DFT results

formula & symmetry & system & theory & remark & result & expt. \\
\hline
orthorhombic BaYCuTe$_3$ & Cmcm & - & DFT-r2SCAN & - & formation energy per atom -1.48 eV per atom & - \\
wolframite indium tantalate & - & - & DFT-r2SCAN & - & static dielectric constant ε$_0$ 17.0 & - \\
monoclinic vanadium pentoxide & P2$_1$/m & - & DFT-HSE06 & - & calculated direct band gap 3.31 eV & V2O5 (Pmmn): smallest direct gap = 2.3 eV (powder, diffuse reflectance) \\
TbIr3B2 & #191 & (11-22)-oriented surface & DFT-r2SCAN & - & WF 4.19 eV & - \\
trigonal La$_3$YO$_5$Te & P3m1 & - & DFT-HSE06 & - & calculated direct band gap 1.92 eV; calculated band gap with SOC 1.57 eV & - \\
hexagonal magnesium oxide & P6$_3$/mmc & - & DFT-r2SCAN & - & volume per atom 9.3 Å³/atom & MgO (Fm-3m): volume = 9.34 Å³/atom (296 K, diffraction) \\
tetragonal NaBeAsO$_4$ & I$\bar{4}$ & - & DFT-r2SCAN & without LO-TO splitting & highest Γ-point phonon frequency 894 cm-1 & - \\
ilmenite-type zinc metagermanate & - & - & DFT-r2SCAN & - & volume per atom 9.9 Å³/atom & - \\
Mn5Ga3 & Cmmm & - & DFT-r2SCAN & - & density 7.10 g cm⁻³; decomposition energy (negative if stable) 25 meV per atom; cohesion energy 3.26 eV per atom; electronic density of states at the Fermi level N(E$_F$) 0.58 per eV per atom & - \\
LaPrNi8Ru2 & Pmma & - & DFT-r2SCAN & - & formation energy per atom -0.15 eV per atom & - \\
CsY2CuTe2Se2 & P3m1 & - & r2SCAN+rVV10 & - & formation energy per atom -1.49 eV per atom & - \\
(110) orthorhombic YNi$_4$Ge surface & Cccm & - & RPBE & on the Y2NiGe side of (110), nearest to Ni & dissociative adsorption barrier of gas-phase N$_2$ (RPBE) 0.32 eV; dissociation barrier of adsorbed N$_2$ (RPBE) 1.20 eV; N$_2$ dissociation TS energy (RPBE) 0.32 eV; RPBE energy of N$_2$ fragments coadsorbed on neighboring sites -0.40 eV & - \\
monoclinic barium hexathiohypodiphosphate & P2$_1$/c & - & DFT-HSE06 & - & calculated band gap E$_g$ 4.26 eV & band gap = 4.3 eV (powder, 295 K, UV-vis diffuse reflectance) \\
cubic lithium orthovanadate & P$\bar{4}$3m & ion: H, by: interstitial, directions: 3 & a learned potential (on structures that it relaxed and DFT didn't) & - & ML-potential 3D percolation barrier for interstitial H migration 0.30 eV & - \\
AcNbO4 & Cc & (010) surface & DFT-r2SCAN & - & E$_{surf}$ 0.69 J/m² & - \\
orthorhombic Th$_2$ZrO$_6$ & Immm & - & DFT-r2SCAN & - & net magnetization 0.00 μB per atom & - \\